With PBE, we obtain for ZnTiPt2 (Fm-3m) (on the lattice of LiTiPt2) a N(E) within ~0.2 eV of EF of 0.678 states/eV per atom and an average vF of 4.535 10⁵ m/s.

Calculations on GeSi2C2Sn (Imm2) (at 9 GPa) with LAK yield a N(E) within ~0.2 eV of EF of 0.221 states/eV per atom.

With r2SCAN, we obtain for La3Si2 (lanthanum silicide) (P4/mbm) a N(E) within ~0.2 eV of EF of 1.012 states/eV per atom.

Calculations on Ti2CN (P4/mmm) with revPBE yield a N(E) within ~0.2 eV of EF of 0.326 states/eV per atom and an average vF of 5.857 10⁵ m/s.

Calculations on ordered Zr0.25Ti0.75N (C2/m) (+1.5% [001] uniaxial strain) with LDA yield a N(E) within ~0.2 eV of EF of 0.390 states/eV per atom, a strain energy of 2.470 meV/atom and a longitudinal stress in uniaxial tension (+) or compression (−) of 5.857 GPa.

With r2SCAN+rVV10, we obtain for ordered Hf0.5Zr0.5N (P-6m2) a N(E) within ~0.2 eV of EF of 0.254 states/eV per atom and an average vF of 6.085 10⁵ m/s.

Calculations on L12 Pt3Ga with PBE yield a N(E) within ~0.2 eV of EF of 0.664 states/eV per atom and an average vF of 3.360 10⁵ m/s.

Calculations on κ-Fe3AlC (Pm-3m) with r2SCAN yield a N(E) within ~0.2 eV of EF of 0.731 states/eV per atom, a spin polarisation of the electronic states near the Fermi level of -17.82 % and a largest local magnetic moment (spin contribution) of 1.870 μB.

Calculations on PtSn4 (Ccce) (-1% biaxial strain in the (001) plane) with revPBE yield a N(E) within ~0.2 eV of EF of 0.339 states/eV per atom, a strain energy of 1.402 meV/atom and an average in-plane normal stress (+ tensile, − compressive) of -1.021 GPa.

With PBEsol, we obtain for Ti4Si3Ge (P2/m) (+2.4% biaxial strain in the (001) plane) a N(E) within ~0.2 eV of EF of 0.529 states/eV per atom, a strain energy of 8.081 meV/atom and an average in-plane normal stress (+ tensile, − compressive) of 3.820 GPa.

Calculations on the Nb-Pt-Ni compound NbPtNi (Imm2) with PBEsol yield a N(E) within ~0.2 eV of EF of 0.691 states/eV per atom and an average vF of 4.511 10⁵ m/s.

Calculations on ordered NiSi0.25Ge0.75 (Pm) (+1% biaxial strain parallel to (001)) with r2SCAN yield a N(E) within ~0.2 eV of EF of 0.287 states/eV per atom.

With AM05, we obtain for the Fe-Pt-Ni compound Fe2Pt3Ni3 (P4mm) (-1% [001] uniaxial strain) a N(E) within ~0.2 eV of EF of 0.896 states/eV per atom, a spin polarisation of the electronic states near the Fermi level of -54.86 % and a largest local magnetic moment (spin contribution) of 2.990 μB.

With r2SCAN+rVV10, we obtain for MgGa2As2 (magnesium gallium arsenide) (Cmmm) (remark: doubtful: the k-mesh, or the interpolation on it, may be too coarse) a N(E) within ~0.2 eV of EF of 0.368 states/eV per atom.

Calculations on Ba2FeNbO6 (barium iron niobium oxide) (P4/mmm) (+2.4% [001] uniaxial strain) with AM05+U (remark: not the ground state) yield a N(E) within ~0.2 eV of EF of 0.043 states/eV per atom, a spin polarisation of the electronic states near the Fermi level of 29.62 % and a largest local magnetic moment (spin contribution) of 4.250 μB.

With optB88-vdW, we obtain for MnP-type NiSi (Pnma) (applied [010]–[100] shear of +3%) a N(E) within ~0.2 eV of EF of 0.264 states/eV per atom.

With LDA, we obtain for AgInSSe (R3m) a N(E) within ~0.2 eV of EF of 0.283 states/eV per atom and an average vF of 4.142 10⁵ m/s.

Calculations on CaCu5-type LaCo5 (+1.6% biaxial strain parallel to (11-20)) with PBEsol yield a N(E) within ~0.2 eV of EF of 1.550 states/eV per atom, a spin polarisation of the electronic states near the Fermi level of -79.44 %, a largest local magnetic moment (spin contribution) of 1.470 μB, a strain energy of 2.929 meV/atom and an average in-plane normal stress (+ tensile, − compressive) of 2.426 GPa. Experiment gives unstrained LaCo5 (P6/mmm) an ordered moment of 1.76 μB (for Co, 293 K, time-of-flight neutron powder diffraction).

Calculations on WMoN2 (P63/mmc) (+0.75% uniaxial strain along [0001]) with r2SCAN yield a N(E) within ~0.2 eV of EF of 0.341 states/eV per atom.

Calculations on the Ru-Rh-Co compound RuRh2Co3 (P3m1) with PW91 yield a N(E) within ~0.2 eV of EF of 1.116 states/eV per atom, a spin polarisation of the electronic states near the Fermi level of -12.14 % and a largest local magnetic moment (spin contribution) of 1.799 μB.

With PBE, we obtain for FeNi2TeO6 (R3) (remark: not the ground state) a N(E) within ~0.2 eV of EF of 0.269 states/eV per atom, a spin polarisation of the electronic states near the Fermi level of -92.23 % and a largest local magnetic moment (spin contribution) of 3.823 μB.

Calculations on Li2CuAs (lithium copper arsenide) (Fm-3m) (in the Li2NaAs lattice) with r2SCAN+D3(BJ) yield a N(E) within ~0.2 eV of EF of 0.302 states/eV per atom and an average vF of 4.951 10⁵ m/s.

With PBEsol, we obtain for NbS (P-6m2) a N(E) within ~0.2 eV of EF of 0.595 states/eV per atom and an average vF of 5.861 10⁵ m/s.

With PBE, we obtain for Sr2SnPbO6 (strontium tin lead oxide) (P4/mmm) (at a pressure of 4 GPa) (remark: doubtful) a N(E) within ~0.2 eV of EF of 0.022 states/eV per atom.